Cu2ScGaSe4 (I-42m) was studied in HSEsol, where its volume equals 23 Å³/atom.
In2Ga2AsP2Sb (P2) ((100)-plane biaxial strain: -2%) was studied in r2SCAN, where its volume equals 25 Å³/atom.
WRu (Pmma) was studied in HSE06, where its volume equals 15 Å³/atom.
Sn2Pb3Si3 (R3m) was studied in SevenNet-0 (machine-learned potential), where its volume equals 29 Å³/atom.
Within PET-OMat-S (machine-learned potential), Ta4Pt (C2/m) is found to have a volume of 18 Å³/atom.
In2Si2O7 (C2/m) (-1.6% uniaxial strain along [010]) was studied in PBEsol, where its volume equals 12 Å³/atom. As measured, unstrained In2Si2O7 (C2/m) has a volume of 11.89 Å³/atom (300 K, diffraction).
PbHg4S4Se (R3m) was studied in optB88-vdW, where its volume equals 29 Å³/atom.
In3GaPAs3 (R3m) was studied in LDA, where its volume equals 25 Å³/atom.
Ti2RuAl (Immm) was studied in PBEsol, where its volume equals 15 Å³/atom.
CsAuICl (Cm) was studied in SevenNet-0 (machine-learned potential) (remark: doubtful: it relaxed to a cell whose proportions differ from the given one's by over 8%), where its volume equals 60 Å³/atom.
BaMgC2O6 (R-3) was studied in BLYP, where its volume equals 13 Å³/atom. In experiments on BaMgC2O6 (R32), the volume is 12.19 Å³/atom (diffraction).
Within AM05, CrB-type yttrium monosilicide is found to have a volume of 21 Å³/atom.
Within HISS, A15 V3Pb (Pm-3n) is found to have a volume of 15 Å³/atom. In the lab, it shows a volume of 15.04 Å³/atom (diffraction).
B3PAsSb (P3m1) (P = 8 GPa) was studied in PBEsol, where its volume equals 14 Å³/atom.
VMoSe3Te (P3m1) was studied in r2SCAN+D3(BJ), where its volume equals 22 Å³/atom.
Within BEEF-vdW, Ga3Al2Bi3Sb2 (C2) ((001)-plane biaxial strain: +2.4%) is found to have a volume of 34 Å³/atom.
Within PBEsol, InB4NAs4 (R3m) ((10-10)-plane biaxial strain: +2.4%) is found to have a volume of 15 Å³/atom.
Within MACE-MPA-0 (machine-learned potential), W3CrSi2C6 (P3m1) is found to have a volume of 12 Å³/atom.
LiYTe2 (P4/mmm) was studied in PET-OMat-S (machine-learned potential), where its volume equals 29 Å³/atom.
Within r2SCAN, Cd4SSe3 (Pm) is found to have a volume of 28 Å³/atom.
Ga3Al2PAs4 (R3m) (-2.4% uniaxial strain along [11-20]) was studied in PET-OMat-S+D3(BJ) (machine-learned potential), where its volume equals 22 Å³/atom.
ordered BeSe0.25Te0.75 (P-4m2) was studied in HSE06, where its volume equals 21 Å³/atom.
Within r2SCAN, GaAl2N3 (P-3m1) (+1% axial strain in the [11-20] direction) is found to have a volume of 9 Å³/atom.
SrHg2 (Cmmm) was studied in HSE06 (remark: doubtful: the cell's symmetry or starting geometry may have kept it from a lower structure), where its volume equals 29 Å³/atom. Measurements on SrHg2 (P6/mmm) find a volume of 27.13 Å³/atom (diffraction).